r2SCAN meta-GGA predicts that LiTaSiO5 [Pnma] has a V/N of 11 Å³/atom. Measurements on LiTaSiO5 (P21/c) find a volume of 11.91 Å³/atom (diffraction).
r2SCAN meta-GGA gives Mn2Al2Si [P4/nmm] a V/N of 14 Å³/atom.